PdP3 (space group Im-3, #204) was studied in r2SCAN, from the Fermi surface, where its average plasma frequency ωp equals 2.47 eV.

brannerite-type ZnV2O6 was studied in r²SCAN, where its static relative permittivity equals 19. Experimentally, it has a static permittivity of 14.6 (polycrystal, microwave dielectric measurement).

Within r²SCAN, Tc3Fe2RuGe2 (space group P-4m2) is found to have a root mean square Fermi velocity of 3.76 10⁵ m/s.

Heusler Co2MnSi (space group Fm-3m) was studied in r²SCAN, where its max. atomic moment equals 3.08 μ_B, its net magnetization equals 1.34 T, its absolute value of the spin polarization at EF equals 100 % and its FM stabilisation energy against the most favourable competing order equals 182 meV per magnetic atom. Experimentally, it has an ordered moment of 3.6 μB (L21, for Mn) and a saturation magnetisation of 1.256 T (L21).

Within r2SCAN+rVV10, LuRuC (space group P42/mmc, #131) is found to have a transport spin polarisation Pt (negative for minority spin) of 2 %, a root mean square Fermi velocity of 5.49 10⁵ m/s, a minimum plasma frequency over all directions of 3.46 eV, a ρλ figure of merit of 12.2 10⁻¹⁶ Ω m², a resistivity × electron MFP, best axis of 9.9 10⁻¹⁶ Ω m² and a highest ρλ among the transport axes of 22.8 10⁻¹⁶ Ω m².

BaCaIrH7 (space group P3m1, #156) was studied in PBE, where its total magnetic moment per atom equals 0.0 μB per atom.

Within r²SCAN, Na2Sr2Ti4VSi2O16(PO4) (space group Pc, #7) is found to have a hydrostatic piezoelectric coefficient dh of 7.8 pC/N, a largest shear component of the piezoelectric tensor dij of 13.0 pC/N and a highest piezoelectric coupling k² for thickness-shear vibration of 4.9 %.

ordered HgTe0.5S0.5 (space group I-42d, #122) was studied in r2SCAN+rVV10, where its total magnetic moment per atom equals 0.0 μB per atom.

Within r2SCAN+rVV10, LiSiBO4 (space group R-3, #148) is found to have a V/N of 16 Å³ per atom. In the lab, LiSiBO4 (I-4) shows a volume of 9.29 Å³/atom (diffraction).

Mg6AuGa2 (space group P-6, #174) was studied in r2SCAN, from the optical spectrum, where its intraband plasma energy ħω_p equals 5.15 eV.

LiSb5S8 (space group P-1, #2) was studied in r2SCAN+rVV10, where its static relative permittivity equals 44.

Within r²SCAN, Th3Tc3Ga8 (space group Immm, #71) is found to have a theoretical VBM–CBM gap of 0.0 eV.

Within r²SCAN, C14 YOs2 (space group P63/mmc) is found to have a width of the energy window where the principal components of Re ε differ in sign of 0.00 eV, a C* of 4, a CIE 1976 lightness (L*) of 83, an a* (CIE 1976 L*a*b*) of 3, a yellowness (b*) of 3 and a minimum ħω_p over polarizations of 3.79 eV.

T′-La2PdO4 (space group I4/mmm) was studied in r²SCAN, where its bulk modulus K equals 139 GPa.

Within r²SCAN, Mg3NiPt2Sn3 (space group Imm2) is found to have a total solar absorptance of a smooth, flat surface of 27 %, a localised surface plasmon Q factor (−ε1/ε2) for 633 nm light of 1.32, a 633 nm reflectivity of 70 %, a light transmittance τv of a layer of thickness 10 nm under daylight illumination of 48 %, a polarization contrast in reflectance at 633 nm of 2 points and an average interband ε2 from 800 to 2500 nm of 24.5.

double perovskite Sr2ZnTeO6 (space group I4/m, #87) was studied in r²SCAN, where its DOS effective mass of electrons mde equals 0.35 mₑ, its minimum directional electron effective mass equals 0.33 mₑ, its electron effective mass in the heaviest direction equals 0.36 mₑ, its vertical energy gap from the conduction band edge to the next band up equals 3.79 eV, its m*_DOS,h equals 3.58 mₑ and its hole effective mass in the lightest direction equals 1.65 mₑ.

BiSbO3 (space group Pna21, #33) was studied in r²SCAN, where its mass per unit volume equals 7.09 g/cm^3 and its cohesive energy equals 4.03 eV per atom.

pyrochlore Pr2Hf2O7 was studied in r²SCAN (remark: 4f moments left out), where its total magnetic moment per atom equals 0.0 μB per atom.

Within r2SCAN+rVV10, KCuH2 (space group R-3m) is found to have a mass per unit volume of 2.21 g/cm^3, an energy above the lowest-energy combination of other phases of 192 meV atom⁻¹ and a cohesive energy of 2.44 eV per atom.

Within r²SCAN, ordered Hg0.5Cd0.5S (space group R-3m, #166) is found to have an electronic contribution to the dielectric constant of 6.14.

LiCu3Be2 (space group P4/mmm, #123) was studied in linear response in PBEsol, where its electron-phonon coupling constant equals 0.28.

K3NbSe4 (space group I-43m, #217) was studied in HSE06, where its total magnetic moment per atom equals 0.0 μB per atom.

Within r²SCAN, Li2Zn3Ga (space group P63/mmc) is found to have a total solar absorptance of a smooth, flat surface of 33 %, a localised surface plasmon Q factor (−ε1/ε2) for 250 nm light of 1.45, a 250 nm reflectivity of 67 % and a light transmittance τv of a layer of thickness 10 nm under daylight illumination of 12 %.

LaCuSi3 (space group I4mm, #107) was studied in r²SCAN, where its mass per unit volume equals 5.36 g/cm^3, its energy above the lowest-energy combination of other phases equals 112 meV atom⁻¹, its cohesive energy equals 4.78 eV per atom and its Fermi-level density of states equals 0.39 per eV per atom.

Within r2SCAN with the coupling to phonons, Zr3NbGa2 (space group P-3m1, #164) is found to have an electronic heat capacity coefficient γel (r2SCAN functional) of 17.04 mJ/(mol K²).

LiGeBr3 (space group P63, #173) was studied in r2SCAN+rVV10 (remark: without LO-TO splitting), where its top zone-centre optical mode equals 303 cm-1.

Within Boltzmann equation in r2SCAN, K5AuO2I2 (space group Pbam, #55) (temperature: 300) is found to have a direction-averaged lattice contribution to the thermal conductivity at room temperature from Boltzmann transport theory at the r2SCAN level of 0.90 W/(m·K), a 300 K lattice thermal conductivity (LTC) in the lowest-κ direction from r2SCAN Boltzmann transport calculations of 0.83 W/(m·K), a ratio of κL in the most conductive direction to that in the least conductive at room temperature (Boltzmann transport, r²SCAN) of 1.17, a mean relative phonon linewidth at room temperature (r2SCAN) of 4.4 % and a wave-like tunneling fraction of the lattice thermal conductivity at room temperature calculated with r2SCAN of 18 %.

ScPdGe (space group Pnma) was studied in r²SCAN, where its formation energy per atom equals -1.0 eV per atom.

Hf2TiC2F2 (space group R-3m) was studied in r2SCAN+rVV10, where its formation energy per atom equals -2.0 eV per atom.

La2SnS4 (space group Cc) was studied in r2SCAN+rVV10, where its total magnetic moment per atom equals 0.0 μB per atom.

Na2O2 (space group P-62m) was studied in the Bethe-Salpeter equation (on r2SCAN's bands), where its BSE binding energy of the lowest singlet exciton equals 2.870 eV, its splitting between the lowest singlet and the lowest bright exciton equals 2044 meV, its total oscillator strength of the lowest bright exciton equals 0.38 per nm³ and its singlet–triplet energy gap ΔEST equals 1116.6 meV.

Within HSE06, PdSiSe (space group Pca21, #29) is found to have a theoretical lowest direct bandgap of 0.88 eV.